Simulation summary

PBEsol predicts that a (001)-oriented wolframite-type scandium tantalate surface [P2/c] (5.1 Å thick film) has a mean nearest-neighbour distance of 1.897 angstrom, a separation of the film's two opposite outermost atomic planes of 4.217 angstrom and a closest atom–atom distance of 1.827 angstrom.

HSE06 predicts that substitutional lead on the antimony site (PbSb) in layered perovskite cesium antimony bromide (substituted fraction x = 1/4) (remark: doubtful) has a total magnetic moment per cell of 0.500 μ_B and a highest spin magnetic moment among all atomic sites of 0.060 μ_B.

PBE+D3 gives AlInS$_3$ [R-3] a hole conductivity effective mass (directional harmonic mean) of 0.726 m₀.

r2SCAN predicts that P substituting for Ge in Si7Ge [P-43m] (1 in 4) has a cell parameter a of 5.454 angstrom, a mean dopant-site bond length (CN = 4) of 2.343 angstrom and a lattice volume change on a per-atom basis of -1.162 %.

r2SCAN gives AlCd$_2$AgTe$_4$ [Pmm2] a cell parameter a of 4.526 angstrom, a unit-cell parameter b of 9.094 angstrom and a lattice parameter c of 6.456 angstrom.

PBE gives Ti2CN [P-3m1] a cell parameter a of 2.990 angstrom and a lattice parameter c of 5.141 angstrom.

PBEsol predicts that a (010)-oriented NbTaN$_2$ surface [Pmm2] (7.3 Å thick film) has an average DOS within approximately ±0.2 eV of the Fermi level of 0.535 states/eV per atom.

PBE predicts that TaBe$_{12}$ [C2/m] has an average DOS within approximately ±0.4 eV of the Fermi level of 0.188 states/eV per atom.

PBE gives the (11-20) surface of P2-NaCoO2 [P63/mmc] (5.9 Å film) a mean nearest-neighbour distance of 1.957 angstrom, a separation of the film's two opposite outermost atomic planes of 5.200 angstrom and a closest atom–atom distance of 1.831 angstrom.

PBEsol gives In$_2$ScYN$_4$ [C2/m] an average electron effective mass of 0.21 m₀.

PBEsol gives a neutral lithium-on-tin antisite defect (LiSn) (next to 13 Li and 1 Sn) in Sn$_2$Li$_7$ [Cmmm] (36-atom cell, Sn-rich growth conditions) a formation energy E$_f$ of 2.09 eV.

r2SCAN predicts that substitutional vanadium on the titanium site in Nb$_2$TiN$_3$ [P2$_1$/m] (substituted fraction x = 1/4) has a substitution energy E$_{sub}$ of 1.31 eV.

PET-MAD-S 1.6+D3(BJ) (machine-learned potential) gives AlGaTe$_2$ [P3m1] an elastic constant C$_{44}$ of 8.93 GPa and a Hill-averaged Poisson ratio of 0.228.

LDA predicts that a freestanding sheet of gold(I) iodide [P4$_2$/ncm] (number of layers: 3) has a hole conductivity effective mass (directional harmonic mean) of 0.383 m₀.

PBE predicts that a (110)-oriented rock-salt lead selenide surface (11.0 Å thick film) has an EA of 4.33 eV. Measurements on PbSe (Fm-3m) find an electron affinity of 4.2 eV.

PBE predicts that In$_6$SbAs$_4$P [Cm] (remark: doubtful: it includes the strain energy of another functional's geometry) has an E$_f$ of -0.18 eV atom⁻¹.

HSE06@PBE gives a (001)-oriented magnesium tantalate surface [P4$_2$/mnm] (4.6 Å thick film) an EA of 5.05 eV.

PBE predicts that a (010)-oriented MoW$_2$Nb surface [Imm2] (6.8 Å thick film) has an average DOS within approximately ±0.2 eV of the Fermi level of 0.996 states/eV per atom.

PBE predicts that Ga substituting for Si in Pt2GeSi [Pmc21] (1 in 8) has a cell parameter a of 3.701 angstrom, a unit-cell parameter b of 6.107 angstrom, a lattice parameter c of 5.731 angstrom, a mean dopant-site bond length (CN = 8) of 2.741 angstrom and a lattice volume change on a per-atom basis of 0.149 %.

HSE06 predicts that a (110)-oriented zinc-blende boron phosphide surface (16.0 Å thick film) has a computed E$_g$ (direct) of 2.340 eV. Measurements on BP (F-43m) find a smallest direct gap of 4.25 eV (film, photo- and electroreflectance).

PET-OMat-S (machine-learned potential) gives a sheet of TaVSn4S2Se10 an E$_f$ of -0.47 eV atom⁻¹.

MACE-MPA-0+D3(BJ) (machine-learned potential) predicts that a neutral vacant hafnium site (VHf) (site 1 of 2) in Zr$_2$Hf$_3$Se$_{10}$ [P-3m1] (45-atom supercell, elemental reference states) has a formation energy E$_f$ of 7.30 eV.

r²SCAN+SOC predicts that a neutral Ta-on-Mo antisite (8-fold site) in Ta3WMo2 [Amm2] (24-atom cell, from the pure elements) (remark: doubtful: it includes the strain energy of another functional's geometry) has a formation energy E$_f$ of 0.18 eV.

LDA gives a (11-20)-oriented GaBP$_2$ surface [P3m1] (3.5 Å thick film) an EA of 4.47 eV.

LDA gives substitutional aluminum on the germanium site (AlGe) in NiMnGe [P6$_3$/mmc] ((0001) biaxial strain ε$_∥$ = -2% (ordered-cell indexing), 25% Al) an average DOS within approximately ±0.4 eV of the Fermi level of 0.752 states/eV per atom, a spin polarization near E$_F$ of -22.37 %, a total magnetic moment per cell of 10.49 μ_B and a highest spin magnetic moment among all atomic sites of 2.642 μ_B.

PBE+rVV10L gives a (110)-oriented L21 SnMgNi$_2$ surface (6.5 Å thick film) a vacuum work function of 4.32 eV.

PBEsol gives the (010) surface of TaW [Cmmm] (13.7 Å film) an average DOS within approximately ±0.2 eV of the Fermi level of 0.815 states/eV per atom.

PBEsol gives a slab model of the (110) surface of CdHf (parent-cubic {100} orientation, with a thickness of about 9 Å) a vacuum work function of 3.81 eV.

PBE predicts that a neutral Zn vacancy in a sheet of ZnGeCl6 (32-atom cell) has an EA of 7.62 eV.

PBE predicts that a (100)-oriented tin antimonide surface [P4/mmm] (9.3 Å thick film) has a γ$_{surf}$ of 0.34 J m⁻².

PBE predicts that Ag$_2$Na$_3$Cl$_5$ [Immm] has a computed bandgap of 1.95 eV.

PBEsol predicts that substitutional tin on the aluminum site (SnAl) in Cr3Si-type triniobium aluminide (substituted fraction x = 1/8) has a substitution energy E$_{sub}$ of -0.12 eV.